PBE+D3(BJ) predicts that AlBN2 (P3m1) (at 1.5 GPa) has an average volume per atom of 10.6 A^3/atom.
HSE06@PBE predicts that SnGeS3Se (P1) (+3% biaxial strain in the (001) plane) has a calculated E$_g$ of 2.92 eV.
r²SCAN+rVV10 gives the aluminum vanadium oxide AlVO$_3$ (Pm$\bar{3}$m, No. 221) a calculated E$_g$ of 0.00 eV.
MACE-MPA-0 (machine-learned potential) predicts that ZrTi3CrN5 (I4mm) (remark: without LO-TO splitting) has a highest-frequency Γ mode without LO–TO splitting of 533 1/cm.
optB88-vdW predicts that SiGe (Cm, No. 8) has a polycrystalline shear modulus in the Voigt-Reuss-Hill approximation of 55.34 GPa, a VRH-averaged elastic modulus E of 131.8 GPa, a ν (Hill average) of 0.191, a Vickers hardness (empirical model) of 8.356 GPa and an isotropic aggregate V$_P$ of 6.193 km s⁻¹.
MACE-MPA-0 (machine-learned potential) gives Ta2O5 (Cmmm) (-1.5% uniaxial strain along [001]) an average volume per atom of 14.0 A^3/atom. As measured, unstrained Ta2O5 (Pmmm) has a volume of 12.73 Å³/atom (diffraction).
PBEsol predicts that the yttrium scandium aluminum nitride Y$_6$ScAlN$_8$ (C2/m, No. 12) (-3% uniaxial strain parallel to [001]) (remark: doubtful: the gap is so narrow that the bands may be crossed or inverted) has a calculated smallest direct gap of 0.301 eV.
PBE predicts that a two-dimensional crystal of NaGaSSe (keeping the InGaSSe lattice) (remark: without LO-TO splitting) has a highest-frequency Γ mode without LO–TO splitting of 218 1/cm.
PET-OMat-S (machine-learned potential) predicts that PtAs$_2$O$_6$ (P$\bar{3}$1m, No. 162) has a lowest Γ-point phonon frequency excluding acoustic modes (imaginary reported as negative) of 129.0 1/cm.
PET-MAD-S 1.6 (machine-learned potential) gives the tungsten chromium oxide WCrO$_6$ (P4/mmm, No. 123) a lowest Γ-point phonon frequency excluding acoustic modes (imaginary reported as negative) of -599.0 1/cm.
PET-MAD-S 1.6 (machine-learned potential) gives Pd$_6$GeSi$_2$ (P$\bar{6}$, No. 174) an enthalpy of formation of -0.64 eV/atom.
LDA predicts that TiNbAl2 (Pmmm) (on the lattice of TiWAl2) has a mean density of states in a window of roughly ±0.2 eV centred on E$_F$ of 0.668 states/eV per atom and a ⟨v$_F$⟩ of 3.852 10⁵ m/s.
PBE+D3 gives a sheet of GaS an electron effective mass m* of 0.21 m0.
PBEsol gives the silver yttrium oxide AgYO$_2$ (R$\bar{3}$m, No. 166) a harmonic mean of the directional hole effective masses of 1.159 m0.
LAK gives Hf3TiO8 (P2/m) (at 3 GPa) (remark: doubtful) an electron effective mass m* of 1.79 m0.
LDA gives the tungsten molybdenum selenide WMoSe$_4$ (P$\bar{3}$m1, No. 164) (keeping the WMoS$_4$ lattice) a calculated E$_g$ of 0.43 eV. In the lab, Mo0.5W0.5Se2 (monolayer, P63/mmc) shows an optical gap of 1.65 eV (monolayer, 12 K, photoluminescence).
PBEsol+D3 gives a two-dimensional crystal of AgBP$_2$S$_6$ (biaxial in-plane strain ε = +0.75%) (remark: doubtful: it relaxed to a cell whose proportions differ from the given one's by over 8%) a calculated smallest direct gap of 1.164 eV.
SevenNet-l3i5 (machine-learned potential) predicts that VFePd3Ni3 (P-4m2) has an average volume per atom of 12.9 A^3/atom.
PBE predicts that Fe$_3$Sn intermetallic (Pm$\bar{3}$m, No. 221) has a compression modulus of 124 GPa.
LDA predicts that ReSSe (P$\bar{6}$m2, No. 187) has a mean density of states in a window of roughly ±0.4 eV centred on E$_F$ of 0.702 states/eV per atom.
MEAM (force field) predicts that MnFe$_2$Ni$_3$ intermetallic (P4/mmm, No. 123) has a polycrystalline shear modulus in the Voigt-Reuss-Hill approximation of 67.99 GPa, a VRH-averaged elastic modulus E of 180.3 GPa, an elastic stiffness coefficient c$_{11}$ of 315.6 GPa, an elastic stiffness coefficient c$_{12}$ of 84.12 GPa, an elastic stiffness coefficient c$_{13}$ of 114.8 GPa and an elastic stiffness coefficient c$_{33}$ of 296.0 GPa.
rigid-ion Morse (force field) predicts that GeSi3O8 (C2) (-1% biaxial strain in the (001) plane) has an E$_{strained}$ − E$_{unstrained}$ of 0.408 meV/atom and an average in-plane stress (tensile positive) of -0.466 GPa.
PBEsol predicts that GeSiO$_4$ (Pmn2$_1$, No. 31) ((001) in-plane biaxial strain of +2.4%) has an a-axis lattice constant of 2.849 Å, a b lattice parameter of 8.864 Å, a unit-cell edge length c of 4.205 Å, a ρ of 5.151 g/cc, an average nearest-neighbor distance of 1.827 Å and a shortest Ge nearest-neighbour distance of 1.869 Å.
PBE predicts that Cd8SSeTe6 (Pmm2) has a calculated E$_g$ of 0.46 eV.
PBE gives the chromium tungsten molybdenum sulfide Cr$_2$WMoS$_8$ (P3m1, No. 156) (keeping the V$_2$WMoS$_8$ lattice) (remark: doubtful) a calculated E$_g$ of 0.00 eV.
r2SCAN predicts that BaFBr (P4/nmm) (on the lattice of BaFCl) has a calculated E$_g$ of 5.13 eV. In the lab, unstrained BaFBr (P4/nmm) shows a band gap of 8.3 eV (excitation spectrum threshold).
HSE06@PBE predicts that a sheet of Sb has an ionization energy of 5.12 eV.
rigid-ion Morse (force field) predicts that ZrSiO$_4$ (P6$_3$mc, No. 186) ((0001) in-plane biaxial strain of +2%) has an average volume per atom of 24.7 A^3/atom. As measured, unstrained ZrSiO4 (I41/amd) has a volume of 10.95 Å³/atom (diffraction).
r2SCAN gives B2 IrAl (Pm-3m) (at 5 GPa) an average volume per atom of 13.2 A^3/atom.
MACE-MPA-0 (machine-learned potential) gives the gold copper oxide AuCuO$_2$ (R$\bar{3}$m, No. 166) an enthalpy of formation of -0.18 eV/atom.
r2SCAN predicts that CdZn$_3$SSe$_3$ (R3m, No. 160) (-1% uniaxial strain parallel to [1$\bar{1}$00]) has an average volume per atom of 23.2 A^3/atom.
SevenNet-l3i5 (machine-learned potential) gives Pb$_3$STe$_2$ (P$\bar{3}$m1, No. 164) an elastic stiffness coefficient c$_{44}$ of 32.75 GPa, a ν (Hill average) of 0.284, an isotropic aggregate V$_P$ of 2.987 km s⁻¹, an aggregate shear-wave velocity V$_S$ of 1.641 km s⁻¹ and a Debye temperature from elastic constants of 170.7 K.